| compound | symmetry | case | lab value | theory | remark | result |
|---|---|---|---|---|---|---|
| NaCl-type gallium nitride | - | +0.8% uniaxial strain along [111] | - | GGA-PBE | - | energy relative to the unstrained cell 0.895 meV/atom; uniaxial stress, positive in tension 3.686 GPa |
| wurtzite aluminum antimonide | - | - | AlSb (F-43m): volume = 28.86 Å³/atom (diffraction) | MACE-MPA-0 (machine-learned potential) | - | volume 29.9 Å³ per atom |
| BaPbSn2O6 | I4mm | - | - | HSE06 hybrid DFT | - | calculated band gap 2.67 eV |
| TaWMo2Si8 | Pmmm | - | - | r2SCAN meta-GGA | - | lattice constant a 3.215 Å; lattice constant b 6.454 Å; lattice constant c 7.903 Å; density 7.912 g/cm³; mean distance to the nearest neighbour 2.610 Å; shortest distance from Si to its first shell of neighbours 2.573 Å |
| eta2-AlCu | C2/m | - | - | GGA-PBEsol | - | density of states within about 0.2 eV of the Fermi level 0.216 states/eV per atom |
| YSc4N5 | Immm | -0.8% biaxial strain in the (001) plane | - | r2SCAN meta-GGA | - | volume 12.0 Å³ per atom |
| Sn3S2Se | C2/m | - | - | rev-vdW-DF2 | - | shortest distance from Se to its first shell of neighbours 2.743 Å; longest distance from Se to its first shell of neighbours 3.021 Å |
| YNi5 | P6/mmm | - | - | DFT-LDA | - | magnetic moment 0.00 μB per atom |
| Y6ScInN8 | C2/m | - | - | r2SCAN+rVV10 | - | electron effective mass 0.29 electron masses |
| LiMgAuSn | F-43m | - | - | PW91 | - | formation energy -0.41 eV per atom |
| rutile SnO2 | P42/mnm | +1.5% uniaxial strain along [001] | unstrained SnO2 (rutile, P42/mnm): highest zone-centre phonon = 782 cm⁻¹ (single crystal, B2g, Raman active) | rigid-ion Morse (force field) | without LO-TO splitting | highest zone-center phonon 855 cm⁻¹ |
| NiCl2 | Fm-3m | - | NiCl2 (R-3m): band gap = 4.7 eV (single crystal, 100 K, photoconductivity) | DFT-LDA | - | calculated band gap 0.00 eV |
| HfZr3Se8 | R-3m | +1.8% shear strain between [0001] and [1-100] | - | r2SCAN+rVV10 | - | calculated band gap 0.00 eV |
| B2PN | - | sheet, -1.5% biaxial strain in its plane | - | HSE03 | - | electron affinity 2.77 eV |
| BaPbAsI | Pmm2 | - | - | HSE06@PBE | - | calculated smallest direct gap 1.388 eV |
| Cu2CdSnTe2S2 | Fmm2 | +1% biaxial strain in the (001) plane | - | HSE06+D3(BJ)-ATM | - | calculated band gap 0.52 eV |
| Nb3AlC2 | P6_3/mmc | +2% biaxial strain in the (0001) plane, other dimensions held | - | CHGNet 0.3.0 (machine-learned potential) | - | energy relative to the unstrained cell 11.40 meV/atom; mean in-plane stress, positive in tension 6.031 GPa |
| SiAl | Cmmm | on the lattice of GeAl | - | rev-vdW-DF2 | - | calculated band gap 0.00 eV |
| GeSi7C8 | Pm | on the lattice of SnSi7C8 | - | r2SCAN meta-GGA | - | calculated band gap 2.31 eV |
| Cs2SnPbBr3Cl3 | Pmmm | - | - | MACE-MPA-0 (machine-learned potential) | - | lowest optical phonon at the zone centre (negative if imaginary) -111.8 cm⁻¹ |
| zabuyelite (lithium carbonate) | - | +2.4% biaxial strain in the (001) plane, other dimensions held | unstrained Li2CO3 (C2/c): static permittivity = 4.9 (291 K, at 200 kHz) | GGA-PBEsol | - | static dielectric constant 5.8 |
| NaLiTa2O6 | R32 | +1.5% uniaxial strain along [1-100] | - | GGA-PBE | - | calculated band gap 2.96 eV |
| Ga4TeSe3 | P3m1 | -3% biaxial strain in the (0001) plane | - | PBE+D3(BJ) | - | energy relative to the unstrained cell 16.11 meV/atom; mean in-plane stress, positive in tension -3.509 GPa |
| defect stannite ZnIn2Se4 | I-42m | - | a = 5.71, c = 11.449 Å (defect zincblende, MgIn2Te4 type); ZnIn2Se4 (tetragonal): density = 5.36 g/cm³ (directly measured) | r2SCAN meta-GGA | - | density 5.258 g/cm³; mean distance to the nearest neighbour 2.510 Å; lattice constant a 5.809 Å; lattice constant c 11.44 Å; shortest distance from In to another atom 2.607 Å |
| ZrTiVN3 | P3m1 | - | - | PET-OMat-S (machine-learned potential) | without LO-TO splitting | highest zone-center phonon 562 cm⁻¹ |
| cubic perovskite cesium cadmium fluoride | - | -1% biaxial strain in the (001) plane | - | SevenNet-0 (machine-learned potential) | without LO-TO splitting | highest zone-center phonon 348 cm⁻¹ |
| PtS2 (platinum disulfide) | Pnnm | - | PtS2 (P-3m1): volume = 18.26 Å³/atom (diffraction) | MACE-MPA-0 (machine-learned potential) | doubtful: it relaxed to a cell whose proportions differ from the given one's by over 8% | volume 18.3 Å³ per atom |
| MgZnSiO4 | Imma | +1.2% uniaxial strain along [010] | - | r2SCAN meta-GGA | - | longest distance from Mg to its first shell of neighbours 2.076 Å; mean transverse strain -0.339 % |
| TiO2 | P3221 | +1.6% biaxial strain in the (0001) plane | unstrained TiO2 (P42/mnm): volume = 10.41 Å³/atom (diffraction) | GFN1-xTB (tight binding) | - | volume 17.2 Å³ per atom |
| bulk Janus 3R-MoSSe | - | - | - | optB88-vdW | - | volume 19.8 Å³ per atom |
| Ru3HgC | Pm-3m | -1% uniaxial strain along [110] | - | GGA-PBEsol | doubtful | volume 13.3 Å³ per atom |
| rock-salt MgS | Fm-3m | - | - | r2SCAN meta-GGA | - | hole mass (harmonic mean over directions) 0.528 m_e |